Computed values

cubic Hg1 Y1 [Pm-3m] by PET-OMat-S (machine-learned potential) => volume 25.8 Å³/atom [experiment: volume 24.96 Å³/atom (diffraction)]
monoclinic Al1 B3 N4 [Pm] by HSE06@PBE => theoretical maximum bandgap in the neighbourhood of the Fermi energy 4.253 eV, theoretical electronic gap between occupied and empty levels 4.253 eV
(0 0 1)-oriented B1 ScN surface, 20.3 Å thick film by DFT (LDA) => specific surface energy 1.50 J m-2
(0 1 0)-oriented orthorhombic Mg1 P2 Si1 surface [Pna21], 12.1 Å thick film by DFT-r2SCAN => electron affinity (EA) 3.93 eV
monoclinic Pt1 S4 Sn1 [C2/m], 2D sheet, 1-layer-thick film by PET-MAD-S 1.6+D3(BJ) (machine-learned potential) => formation energy -0.48 eV per atom
(0 0 1)-oriented Pd surface, 7.8 Å thick film by DFT-PBEsol => specific surface energy 1.93 J m-2 [experiment: Pd (fcc, Fm-3m): mean surface energy 2.1 J/m²]
Cu2In2S3Se [C2], neutral Se-on-S antisite (site 2 of 2), 32-atom cell, from the pure elements by DFT-PBEsol => defect formation energy 0.26 eV
Ga5AlAs6 [Cm], (010) surface, 6.1 Å film by HSE06@PBE => theoretical E_gap 0.94 eV
(10-10)-oriented wurtzite AlAs surface, 6.9 Å thick film by rev-vdW-DF2 => theoretical E_gap 1.69 eV [experiment: bulk AlAs (F-43m): band gap 2.2 eV (298 K)]
tetragonal Si1 Zr2 [I4/mcm] by SevenNet-l3i5 (machine-learned potential) => formation energy -0.77 eV per atom [experiment: formation enthalpy -210 kJ/mol (298 K)]
PbSnSeTe [R3m], (11-20) surface, 4.4 Å film by DFT-PBEsol => electron affinity (EA) 3.60 eV
(0 1 0)-oriented orthorhombic O5 Ta2 surface [Pmmn], 6.6 Å thick film by HSE06@PBE => valence band maximum below the vacuum level 6.86 eV
HfSn2S4Se2 [P3m1], neutral Se-on-Sn antisite (next to 3 S and 3 Se), 36-atom cell by DFT-HSE06 => theoretical maximum bandgap in the neighbourhood of the Fermi energy 1.361 eV, theoretical electronic gap between occupied and empty levels 1.361 eV
trigonal Ga1 In2 P3 [P3m1], neutral vacant phosphorus site (next to 1 Ga and 3 In), +0.5% biaxial strain in the (0001) plane (cubic {111}), 24-atom supercell, referenced to the pure elements by DFT-PBEsol (remark: doubtful) => defect formation energy 2.38 eV
GaS [R-3m], sheet, 3 layers by PBE0@PBE => valence band maximum below the vacuum level 6.61 eV [experiment: GaS (P63/mmc): ionisation energy 6.5 eV]
trigonal Al1 Ga1 N2 [P3m1] by DFT-PBEsol => volume 10.9 Å³/atom
Mo3Al [Immm], (010) surface, 8.8 Å film by DFT-PBE => WF 4.71 eV
triclinic Hf1 O8 Ti2 Zr1 [P1] by PET-OMat-S (machine-learned potential) => volume 11.1 Å³/atom
(11-20)-oriented rhombohedral Al1 As1 B1 Bi1 surface [R3m], 5.9 Å thick film by DFT-PBEsol => mean NN distance 2.145 Å, extent of the slab's atomic coordinates along the surface normal 4.469 Å, minimum interatomic distance 1.696 Å
(0 0 1)-oriented tetragonal Ca1 F4 Zn1 surface [I41/a], 5.5 Å thick film by DFT-r2SCAN => valence band maximum below the vacuum level 8.51 eV
cubic Ag3 Br4 Cu1 [P-43m] by DFT-PBE => linear birefringence (e-ray index minus o-ray index) 0.000
H1 Si3, 2D sheet, outermost H replaced by F by DFT-r2SCAN => valence band maximum below the vacuum level 6.96 eV
SnMoO5 [P21/m], sheet, 2 layers by rev-vdW-DF2 => mean NN distance 1.877 Å, vertical height h between the lowest and highest atoms 14.62 Å, average interlayer spacing 7.086 Å
NaCl-type LaAs, neutral vacant lanthanum site, cell size N_atoms = 32 by DFT-PBEsol => electronic DOS in a window of about ±0.4 eV centered on the Fermi energy 0.376 states/eV per atom
Ge4SSe2Te [Pm], neutral Te-on-S antisite, 32-atom cell by rev-vdW-DF2 => average nearest-neighbor outward relaxation at the defect site 0.251 Å, maximum atomic displacement in the host lattice 0.313 Å
Ni1 Zr1, film with its surfaces parallel to the (001) planes, around 8 Å in thickness by DFT-r2SCAN => WF 3.92 eV
orthorhombic Al2 Cu1 Ru1 [Cmme], cobalt atom occupying a copper lattice site, 1 of 8 replaced by DFT-PBEsol => electronic DOS in a window of about ±0.4 eV centered on the Fermi energy 0.537 states/eV per atom, DOS spin polarization near EF -10.31 %, M_tot per cell 1.26 μ_B, maximum site-projected spin moment 1.033 μ_B
monoclinic Au3 Cu1 Sn4 [C2/m] by DFT-PBE => minimum interatomic distance 2.644 Å
K4ZnPAs [R3m], neutral Zn vacancy, 28-atom cell by mBJ (remark: doubtful) => theoretical maximum bandgap in the neighbourhood of the Fermi energy 1.496 eV
cubic Co3 O4 [Fd-3m], neutral vacant cobalt site (6-fold site), cell size N_atoms = 28 by DFT-PBEsol => average nearest-neighbor outward relaxation at the defect site 0.160 Å, maximum atomic displacement in the host lattice 0.199 Å
(1 0 0)-oriented tetragonal Cd1 F1 Sb1 Sr1 surface [P4/nmm], 6.6 Å thick film by PBE+D3(BJ) => valence band maximum below the vacuum level 3.09 eV
monoclinic Al2 Ga3 P5 [Cm], neutral vacant phosphorus site (site 2 of 5), supercell size: 30 atoms, reference: pure elements by DFT-PBE (remark: doubtful: it includes the strain energy of another functional's geometry) => defect formation energy 3.82 eV